Simulation summary

* Sc2GaN3 (space group Immm), +1.2% biaxial strain in the (001) plane: SG4 average volume per atom 11 Å3/atom
* Cd2 Sn1 Te6 Zn3 (space group P3m1, no. 156): DFT (r2SCAN) average volume per atom 33 Å3/atom
* ZnGa2Se2S2 (space group C2): r²SCAN+D4 average volume per atom 22 Å3/atom
* Mg3 O5 Zn2 (space group Immm, no. 71): DFT (r2SCAN) average volume per atom 9 Å3/atom
* Na3LiH4Se4 (space group P1): DFT-PBEsol average volume per atom 23 Å3/atom
* Ba3 O8 Sb2 (space group R-3m, no. 166): PET-OMat-S (machine-learned potential) average volume per atom 18 Å3/atom
* S1 Te1 Zn2 (space group P3m1, no. 156), under uniaxial strain of +1.5% in the [0001] direction: DFT-PBEsol average volume per atom 24 Å3/atom
* Al9 Mo2 Ru1 (space group P312, no. 149): AM05 average volume per atom 15 Å3/atom
* zincblende mercury(II) selenide (space group F-43m, no. 216), -3% (111) biaxial strain: WC average volume per atom 28 Å3/atom [experiment: unstrained HgSe (F-43m): volume 28.07 Å³/atom (diffraction)]
* La1 Pd1 Rh1 Ti2 (space group I4mm, no. 107): DFT-PBEsol average volume per atom 20 Å3/atom
* Ca2 Ga1 In1 N2 (space group P4mm, no. 99), P = 3 GPa: AM05 average volume per atom 16 Å3/atom
* Ag6 Al1 (space group C2/m, no. 12): DFT-PBEsol average volume per atom 16 Å3/atom
* Al1 Au1 S1 Se1 (space group Pma2, no. 28): PET-OMat-S+D3(BJ) (machine-learned potential) average volume per atom 23 Å3/atom
* Al3 Mn1 Rh2 (space group P4/mmm, no. 123): MACE-MPA-0 (machine-learned potential) average volume per atom 13 Å3/atom
* Au2 Ba1 Ca1 P2 (space group P-3m1, no. 164): PET-OMAD-S (machine-learned potential) average volume per atom 22 Å3/atom
* Au1 N1 Pt1 Sr2 (space group P4/mmm, no. 123): DFT (LDA) average volume per atom 21 Å3/atom
* Ir1 Ta2 W1 (space group Fm-3m, no. 225): DFT (r2SCAN) average volume per atom 16 Å3/atom
* Nb1 Rb1 Se4 Tl2 (space group I-42m, no. 121), P = 3 GPa: TM average volume per atom 28 Å3/atom
* Hg2 Ni1 Rh1 (space group P4/mmm, no. 123): DFT (r2SCAN) average volume per atom 16 Å3/atom
* Ge1 Ti3 (space group I4/mmm, no. 139): WC average volume per atom 16 Å3/atom
* ZnWO4 (space group P2/c): MACE-MPA-0+D3(BJ) (machine-learned potential) average volume per atom 11 Å3/atom [experiment: volume 11.07 Å³/atom (293 K, diffraction)]
* HfTa2N (space group P4/nmm), at 4 GPa: DFT-PBEsol average volume per atom 15 Å3/atom
* PtAu (space group Pmmn): MS2 average volume per atom 16 Å3/atom
* CuInSe2 (space group P-4m2): DFT (r2SCAN) average volume per atom 25 Å3/atom [experiment: CuInSe2 (I-42d): volume 24.26 Å³/atom (diffraction)]
* rhombohedral dibismuth tritelluride, P = 1.5 GPa: DFT (LDA) average volume per atom 32 Å3/atom [experiment: Bi2Te3 (R-3m) at ambient pressure: volume 33.95 Å³/atom (diffraction)]
* Ge2 Mg2 O8 Sn1 (space group C2/m, no. 12): SevenNet-l3i5 (machine-learned potential) average volume per atom 11 Å3/atom
* O4 Si1 Sn1 (space group I-4, no. 82): DFT-PBEsol average volume per atom 18 Å3/atom
* CsInS2 (space group R-3m): DFT-PBEsol average volume per atom 26 Å3/atom
* Ge1 Ni2 Ru2 Si3 Sr2 (space group C2, no. 5), +0.75% (001) biaxial strain: DFT-PBEsol average volume per atom 17 Å3/atom
* Nb1 Ni1 Ta1 (space group P4/nmm, no. 129): optPBE-vdW average volume per atom 16 Å3/atom
* FeAlF5 (space group Immm): DFT (r2SCAN) average volume per atom 12 Å3/atom [experiment: volume 11.71 Å³/atom (diffraction)]
* O1 Sc2 Sn1 (space group R-3m, no. 166): DFT (r2SCAN) average volume per atom 17 Å3/atom